Q: What does GLLB-SC give for SnGeO₂ (Cmc2₁, #36) (pressurized to 4.5 GPa)?
A: The conduction-band effective mass is 0.33 m0.

Q: What does GGA-PBEsol give for CoFe₇ (Im3̄m, #229) ((001)-plane biaxial strain: +1.2%)?
A: The volume is 11 Å³ per atom.

Task: estimate the PBE0@PBE result for Cd3MgZn2O6 (P31m) (+1% uniaxial strain along [11-20]).
Answer: calculated VBM–CBM gap 2.5 eV

Q: What does GGA-PBEsol give for WPbS₄ (I4₁/a, #88)?
A: The Voigt–Reuss–Hill shear modulus is 11.57 GPa, the Hill-averaged Young's modulus is 31.72 GPa, the elastic constant C11 is 65.86 GPa, the elastic constant C12 is 36.89 GPa and the elastic constant C13 is 32.07 GPa.

Task: estimate the PET-OMat-S (machine-learned potential) result for AlNi₃Pd₃Fe (P4̄m2, #115).
Answer: bulk elastic modulus 152 GPa

Task: estimate the GGA-PBE result for TiTa8AlC6 (P-6m2).
Answer: volume 13 Å³ per atom

Task: estimate the GGA-PBE result for Ni₂Co₂GeSi₃ (Pm, #6) ((001)-plane biaxial strain: +0.8%).
Answer: volume 13 Å³ per atom

Q: What does r2SCAN meta-GGA give for Ir₃Pd₂RuSi₃ (Amm2, #38)?
A: The volume is 14 Å³ per atom.

Task: estimate the HSEsol result for a freestanding sheet of YCl₃.
Answer: valence band maximum below the vacuum level 9.4 eV

Q: What does GGA-PBE give for HgSn₂N₂ (P4mm, #99)?
A: The formation enthalpy is 0.7 eV per atom.

Q: What does GGA-PBE give for NdCuO₂ (I4₁/amd, #141) (lattice parameters set to NaNdO₂ values)?
A: The magnetic moment per atom is 0.7 Bohr magnetons per atom.

Task: estimate the PW91 result for In₄FeMnO₈ (F4̄3m, #216) ((001)-plane biaxial strain: +2%) (remark: not the ground state).
Answer: maximum local spin moment 4.577 Bohr magnetons

Task: estimate the GGA-PBEsol result for Mn₂Te₃ (R3̄c, #167) ((0001)-plane biaxial strain: +0.8%) (remark: doubtful).
Answer: volume 22 Å³ per atom

Experiment gives ZrGeTe (P4/nmm) a volume of 21.42 Å³/atom (diffraction).
Q: What does DFT-LDA give for ZrGeTe (P4/nmm)?
A: The volume is 21 Å³ per atom.

Task: estimate the r2SCAN meta-GGA result for Zn₂HgS₃ (P3m1, #156) ((0001)-plane biaxial strain: -0.5%).
Answer: directionally averaged hole effective mass (harmonic mean) 0.454 m0, energy relative to the unstrained structure 0.436 meV atom⁻¹ and mean in-plane stress σ∥ (positive = tensile) -0.544 GPa

As measured, SnO2 (P42/mnm) has a band gap of 3.6 eV (tetragonal).
Q: What does DFT-LDA give for cassiterite (SnO₂)?
A: The calculated direct gap Eg,dir is 0.977 eV.

Q: What does DFT-LDA give for Nb₄Hf₃ (Fmm2, #42)?
A: The density of states within about 0.2 eV of the Fermi energy is 1.532 states/eV per atom.

Q: What does GGA-PBEsol give for GeSiO₄ (Cmmm, #65) ((001)-plane biaxial strain: -2%) (remark: without LO-TO splitting)?
A: The ω_max(Γ) is 922 1/cm.

Q: What does GGA-PBEsol give for Al5AsSb4 (R3m)?
A: The formation enthalpy is -0.2 eV per atom.

Q: What does SevenNet-l3i5 (machine-learned potential) give for Al₅P₂As₃ (R3m, #160) (remark: without LO-TO splitting)?
A: The ω_max(Γ) is 423 1/cm.

Task: estimate the CHGNet 0.3.0 (machine-learned potential) result for Heusler InAg₂Li.
Answer: minimum optical phonon frequency ω_min at the Γ point (imaginary modes negative) 57.57 1/cm

Q: What does rigid-ion Morse (force field) give for TiSi₂O₆ (C2, #5) (+1% (100) biaxial strain, out-of-plane dimension fixed)?
A: The energy relative to the unstrained structure is 0.524 meV atom⁻¹ and the mean in-plane stress σ∥ (positive = tensile) is 0.565 GPa.

Q: What does PET-OMat-S (machine-learned potential) give for Ruddlesden-Popper Sr3Fe2O6 (I4/mmm) (+1.2% biaxial strain in the (110) plane)?
A: The volume is 15 Å³ per atom.

Q: What does GGA-PBEsol give for a sheet of CuNiO4?
A: The density of states within about 0.2 eV of the Fermi energy is 0.542 states/eV per atom, the DOS spin polarization near EF is 47.10 % and the maximum local spin moment is 0.302 Bohr magnetons.

Q: What does r2SCAN meta-GGA give for GeSi₂O₆ (C2, #5) ((100)-plane biaxial strain: +0.5%) (remark: doubtful)?
A: The directionally averaged hole effective mass (harmonic mean) is 3.528 m0.

Experimentally, LiH (Fm-3m) has a highest zone-centre phonon of 590.4 cm⁻¹ (zone-centre TO phonon).
Task: estimate the GGA-PBEsol result for B1 LiH (remark: without LO-TO splitting).
Answer: ω_max(Γ) 629 1/cm

Q: What does GGA-PBEsol give for Ni₅Fe₂Mn (C222, #21) ((001)-plane biaxial strain: +3%)?
A: The cell parameter a is 5.070 angstrom, the lattice parameter b is 7.337 angstrom, the cell length c is 4.868 angstrom, the density is 8.437 g/cm³, the nearest-neighbor distance averaged over all atoms is 2.418 angstrom and the d_min(Mn–first shell) is 2.434 angstrom.

Q: What does GGA-PBEsol give for LaAgO₂ (R3̄m, #166)?
A: The density is 6.120 g/cm³, the nearest-neighbor distance averaged over all atoms is 2.115 angstrom, the cell parameter a is 3.796 angstrom, the cell length c is 18.19 angstrom and the La-site bond length averaged over the 6 nearest neighbours is 2.415 angstrom.

Task: estimate the GGA-PBE result for Cd4TeS3 (P-43m) (+1.6% uniaxial strain along [111]).
Answer: directionally averaged hole effective mass (harmonic mean) 0.236 m0

Task: estimate the rev-vdW-DF2 result for ReWS₄ (P6̄m2, #187) (pressurized to 1.5 GPa).
Answer: ΔV/V0 -3.286 %

Q: What does PET-MAD-S 1.6 (machine-learned potential) give for AlLa₃C (Pm3̄m, #221)?
A: The Voigt–Reuss–Hill shear modulus is 42.17 GPa, the Hill-averaged Young's modulus is 104.2 GPa, the elastic constant C11 is 130.2 GPa, the elastic constant C12 is 33.51 GPa, the elastic constant C44 is 38.49 GPa and the isotropic Poisson ratio (VRH) is 0.236.

Q: What does GGA-PBEsol give for Sr2IrO2S2 (I4/mmm) (remark: doubtful)?
A: The density of states within about 0.2 eV of the Fermi energy is 0.562 states/eV per atom.